First-principles data

Compound & Symmetry & Case & Method & Remark & Result & expt. \\
\hline
K$_{2}$PdBr$_{4}$ & #123 & - & GGA-PBEsol & - & CBM effective mass 0.74 mₑ & - \\
A15 Nb$_{3}$Sb & - & uniaxial strain ∥ [001]: -1.2% & GGA-PBE & doubtful & DOS near E$_{F}$ (about ±0.2 eV) 0.482 states/eV per atom & - \\
antifluorite Li$_{2}$Te & #225 & - & r2SCAN+D3(BJ) & - & CBM effective mass 0.35 mₑ & - \\
Pd & - & - & GGA-PBEsol & - & ρ(300 K) 8 μΩ·cm & resistivity = 10.8 μΩ cm (fcc, 273 K) \\
NaCl-type KH & - & - & r2SCAN+D3(BJ) & - & atomic volume 22 A^3/atom & volume = 23.15 Å³/atom (diffraction) \\
InGaN$_{2}$ & #115 & -2% biaxial strain parallel to (110) & GGA-PBEsol & - & K$_{0}$ 170 GPa & - \\
hexagonal La$_{2}$O$_{3}$ & - & -1.2% biaxial strain parallel to (0001) & PET-OMat-S (machine-learned potential) & - & total energy per atom referenced to zero strain 3.280 meV atom⁻¹; average in-plane stress (tensile positive) -2.660 GPa & - \\
In2PAs & R-3m & - & GFN1-xTB (tight binding) & - & elastic constant C$_{44}$ 95.60 GPa; Poisson's ratio (Voigt–Reuss–Hill average) 0.313; longitudinal sound speed in the polycrystalline material 4.599 km s⁻¹; polycrystalline shear wave velocity 2.398 km s⁻¹; θ$_{D}$ from elastic constants 296.1 K & - \\